First-principles data

* Ti5Pt5Ge3Si2 [R3m], Au substituting for Pt (site 2 of 5), 20% Au: optB86b-vdW (remark: doubtful: the moment doesn't fit the electron count, so bands are partly filled on this k-mesh) computed widest gap near the Fermi level 0.755 eV, computed gap between filled and empty levels 0.000 eV
* La₄Zr₃O₁₂ [R3̄, no. 148], neutral Zr vacancy (V(Zr)) (site 1 of 2), 38-atom cell: BLYP computed widest gap near the Fermi level 3.297 eV, computed gap between filled and empty levels 0.000 eV
* silicon carbide [Amm2, no. 38], neutral Si-on-C antisite (Si(C)) (next to 2 C), 48-atom cell: optB88-vdW computed widest gap near the Fermi level 0.511 eV, computed gap between filled and empty levels 0.511 eV [lab value: undoped SiC (6H, P63mc): band gap 3.0 eV (300 K)]
* Y₆ScInN₈ [P2/m, no. 10], neutral In-on-Y antisite (In(Y)) (site 3 of 4), 32-atom cell: CAM-B3LYP computed widest gap near the Fermi level 4.666 eV, computed gap between filled and empty levels 4.666 eV
* La₃SbO₃ [P1̄, no. 2]: DFT (LDA) computed widest gap near the Fermi level 0.655 eV, computed gap between filled and empty levels 0.655 eV
* Cd₄HgS₄Se [Cm, no. 8], neutral S vacancy (V(S)) (site 2 of 4), 30-atom cell: hybrid DFT (HSE06) computed widest gap near the Fermi level 1.495 eV, computed gap between filled and empty levels 1.495 eV
* α-PbO2-type tin dioxide, B substituting for Sn (B(Sn)), 1 in 8: HISS computed widest gap near the Fermi level 3.452 eV, computed gap between filled and empty levels 3.452 eV, net spin moment of the cell 1 μB, largest spin moment on one atom 0.827 μB [lab value: SnO2 (Pbcn): band gap 3.74 eV (film, optical transmission)]
* Mn₃WO₆ [R3, no. 146], Fe substituting for Mn (Fe(Mn)) (site 2 of 3), 1 in 12: DFT (PBEsol) computed widest gap near the Fermi level 0.403 eV, computed gap between filled and empty levels 0.081 eV
* Lu2Ti2O7 [C2/m], Hf substituting for Lu, 1 in 6: hybrid DFT (HSE06) computed widest gap near the Fermi level 4.094 eV, computed gap between filled and empty levels 0.913 eV, net spin moment of the cell 1 μB, largest spin moment on one atom 0.327 μB
* HgCrF₆ [R3̄, no. 148]: r2SCAN+rVV10 computed widest gap near the Fermi level 1.215 eV, computed gap between filled and empty levels 0.565 eV
* kotoite-type Co₃B₂O₆, In substituting for Co (In(Co)) (site 2 of 2), 1 in 12: HISS (remark: not the ground state; doubtful: the cell isn't fully relaxed) computed widest gap near the Fermi level 3.576 eV, computed gap between filled and empty levels 0.092 eV, net spin moment of the cell 32 μB, largest spin moment on one atom 2.737 μB
* Cd₅STe₄ [Cm, no. 8]: hybrid DFT (HSE06) computed widest gap near the Fermi level 1.342 eV, computed gap between filled and empty levels 1.342 eV